DFT results

## Cu₂LiSbS₄ (I4̄2m)
r2SCAN results
rms atomic displacement of lithium per Cartesian direction at 298 K: 0.144 Å
rms atomic displacement of copper per Cartesian direction at 298 K: 0.135 Å
rms atomic displacement of antimony per Cartesian direction at 298 K: 0.096 Å
rms atomic displacement of sulfur per Cartesian direction at 298 K: 0.109 Å

## Sc₄SeS₂ (R3̄m)
r2SCAN results
percent expansion of the a axis for 1% volume expansion: 0.36
percent expansion of the c axis for 1% volume expansion: 0.29

## SrGeIrO6 (P-31c)
r2SCAN results
average self-force constant of Sr: 96 N/m
average self-force constant of Ge: 369 N/m
average self-force constant of Ir: 772 N/m
average self-force constant of O: 235 N/m

## KVS₂O₈ (C2/m)
r²SCAN+U results
remark: without LO-TO splitting
top zone-centre optical mode: 1292 cm^-1

## HfSrTeO₆ (P3̄1c), holes in the valence band
r²SCAN + SOC results
S (300 K, doping 1e+18 cm⁻³): 714 μV K⁻¹
S (300 K, doping 1e+19 cm⁻³): 516 μV K⁻¹
S (300 K, doping 1e+20 cm⁻³): 320 μV K⁻¹
S (300 K, doping 1e+21 cm⁻³): 137 μV K⁻¹

## Ag₂GeO₃ (Cmc2₁)
r2SCAN results
average self-force constant of Ag: 65 N/m
average self-force constant of Ge: 540 N/m
average self-force constant of O: 226 N/m

## VSe₄ (C2/c)
r²SCAN+rVV10 results
mean atomic volume: 24.5 Å^3/atom

## Pu2C3-type La₂C₃
r2SCAN results
calculated band gap: 0.00 eV
lab value: band gap = 0 eV (a metal, no gap)

## Ga2Se3 (I41md)
r²SCAN+rVV10 and r²SCAN results
remark: signs depend on the cell's orientation
piezoelectric modulus d15: -3.6 pC/N
piezoelectric modulus d31: -1.2 pC/N
piezoelectric modulus d33: 1.1 pC/N

## PtS₂ (R3̄m), negative charge carriers (e⁻)
r²SCAN + SOC results
remark: The undoped crystal's own electrons and holes change the coefficient by 10 μV/K or more up to 10¹⁸ per cm³ at 900 K, and the second set's often at heavier doping and lower temperature too. Those values hang on the gap, and on giving electrons and holes the same relaxation time. r2SCAN usually makes a gap too narrow. HSE06 gives these bands a gap of 1.55 eV
S (600 K, doping 1e+18 cm⁻³): -720 μV K⁻¹
S (600 K, doping 1e+19 cm⁻³): -522 μV K⁻¹
S (600 K, doping 1e+20 cm⁻³): -326 μV K⁻¹
S (600 K, doping 1e+21 cm⁻³): -147 μV K⁻¹

## Pd₂LaF₈ (C2/m)
r2SCAN results
remark: has imaginary modes; without LO-TO splitting
top zone-centre optical mode: 594 cm^-1

## AgCaF₄ (I4/mcm)
r2SCAN results
mean atomic volume: 13.7 Å^3/atom

## ZnHgS₂ (P4̄m2)
r2SCAN results
dNN(Zn–S): 2.35 Å
dNN(Hg–S): 2.55 Å

## half-Heusler InLiGe (F4̄3m), negative charge carriers (e⁻)
r²SCAN + SOC results
remark: The undoped crystal's own electrons and holes change the coefficient by 10 μV/K or more up to 10¹⁹ per cm³ at 600 K and up to 10²⁰ at 900 K, and the second set's often at heavier doping and lower temperature too. Those values hang on the gap, and on giving electrons and holes the same relaxation time. r2SCAN can close a real gap
S (600 K, doping 1e+18 cm⁻³): -108 μV K⁻¹
S (600 K, doping 1e+19 cm⁻³): -242 μV K⁻¹
S (600 K, doping 1e+20 cm⁻³): -196 μV K⁻¹

## Ga₇Pt₃ (Im3̄m)
r2SCAN results
F_vib including zero-point energy at 50 K: 24 meV per atom
F_vib including zero-point energy at 100 K: 19 meV per atom
F_vib including zero-point energy at 200 K: -4 meV per atom
F_vib including zero-point energy at 298 K: -39 meV per atom
F_vib including zero-point energy at 600 K: -189 meV per atom
F_vib including zero-point energy at 1000 K: -447 meV per atom

## hexagonal SmH₃ (P3̄c1), negative charge carriers (e⁻)
r²SCAN + SOC results
remark: The undoped crystal's own electrons and holes change the coefficient by 10 μV/K or more up to 10¹⁸ per cm³ at 300 K, up to 10¹⁹ at 600 K and up to 10¹⁹ at 900 K, and the second set's often at heavier doping and lower temperature too. Those values, of which some even have their sign reversed, hang on the gap, and on giving electrons and holes the same relaxation time. r2SCAN usually makes a gap too narrow. In the DFT code and without spin-orbit coupling, HSE06 gives these bands a gap of 0.43 eV
S (300 K, doping 1e+18 cm⁻³): -263 μV K⁻¹
S (300 K, doping 1e+19 cm⁻³): -202 μV K⁻¹
S (300 K, doping 1e+20 cm⁻³): -63 μV K⁻¹

## A-site-ordered perovskite Al₄Mn₃YO₁₂
r²SCAN+U results
rms atomic displacement of yttrium per Cartesian direction at 298 K: 0.067 Å
rms atomic displacement of manganese per Cartesian direction at 298 K: 0.066 Å
rms atomic displacement of aluminum per Cartesian direction at 298 K: 0.054 Å
rms atomic displacement of oxygen per Cartesian direction at 298 K: 0.065 Å

## Ca₃B₄H₁₂O₃ (Cmc2₁)
r2SCAN results
mean atomic volume: 9.5 Å^3/atom
lab value: volume = 9.69 Å³/atom (298 K, diffraction)

## CaSnTeO6 (P312)
r2SCAN results
centroid of the Ca-projected phonon DOS: 200 cm^-1
centroid of the Sn-projected phonon DOS: 212 cm^-1
centroid of the Te-projected phonon DOS: 258 cm^-1
centroid of the O-projected phonon DOS: 467 cm^-1

## post-perovskite SnCaO₃, negative charge carriers (e⁻)
r²SCAN + SOC results
max. power factor/τ (T = 300 K): 2.5 ×10¹⁰ W/(m K² s)
max. power factor/τ (T = 600 K): 6.8 ×10¹⁰ W/(m K² s)
max. power factor/τ (T = 900 K): 12 ×10¹⁰ W/(m K² s)

## Al₃GaSb₄ (P4̄3m)
r²SCAN+rVV10 results
remark: without LO-TO splitting
top zone-centre optical mode: 336 cm^-1

## silver jarosite (AgFe₃S₂O₁₄H₆)
r²SCAN+U results
remark: without LO-TO splitting
top zone-centre optical mode: 3578 cm^-1

## RhY₂SbO₇ (Imma), holes in the valence band
r²SCAN + SOC results
S (900 K, doping 1e+18 cm⁻³): 698 μV K⁻¹
S (900 K, doping 1e+19 cm⁻³): 506 μV K⁻¹
S (900 K, doping 1e+20 cm⁻³): 309 μV K⁻¹
S (900 K, doping 1e+21 cm⁻³): 122 μV K⁻¹

## Ti3P-type Nb₃Si (P4₂/n), for T = 600 K
r2SCAN results
frequency at which the normalised accumulated lattice thermal conductivity reaches 50%: 67 cm^-1
frequency at which the normalised accumulated lattice thermal conductivity reaches 90%: 132 cm^-1

## Zn4BeS5 (I-4m2)
HSE06 results
clamped-ion dielectric permittivity ε(∞): 5.11
index of refraction (n): 2.26
linear birefringence: 0.011
below-gap reflectance: 0.149
αe: 25.5 Å³ per formula unit

## BiSrSbO₆ (P3̄1c)
r2SCAN results
ε(0): 9.8

## CoBr2 (P-3m1), at 300 K
r²SCAN+U+rVV10 results
frequency at which the normalised accumulated lattice thermal conductivity reaches 50%: 57 cm^-1
frequency at which the normalised accumulated lattice thermal conductivity reaches 90%: 115 cm^-1

## sodalite-type Al₆Sr₄O₁₂S, for T = 300 K
r2SCAN results
phonon thermal conductivity (κph): 1.9 W m-1 K-1
lattice thermal conductivity without isotope scattering: 1.9 W m-1 K-1
polycrystalline lattice thermal conductivity (100 nm grain size): 1.6 W m-1 K-1
lattice component of thermal diffusivity: 1.1 mm²/s
CV/V: 1.72 MJ/(m³ K)
heat-capacity-weighted anharmonic linewidth (% of frequency): 3.9

## cryolite-type YK₃F₆ (P2₁/c)
r2SCAN results
average self-force constant of K: 46 N/m
average self-force constant of Y: 303 N/m
average self-force constant of F: 75 N/m

## NpNa₅O₆ (C2/m)
r2SCAN results
mean atomic volume: 12.8 Å^3/atom
lab value: volume = 13.07 Å³/atom (298 K, diffraction)

## LaOS (Cmce), for T = 600 K
r2SCAN results
cubic-to-harmonic force ratio in percent at classical thermal displacements: 23
four-phonon share of heat-carrying phonon scattering in per cent: 9
percentage of lattice thermal conductivity from wave-like tunnelling: 11

## AlAgGe₂O₆ (C2/c), negative charge carriers (e⁻)
HSE06 + SOC results
S (300 K, doping 1e+18 cm⁻³): -380 μV K⁻¹
S (300 K, doping 1e+19 cm⁻³): -191 μV K⁻¹
S (300 K, doping 1e+20 cm⁻³): -57 μV K⁻¹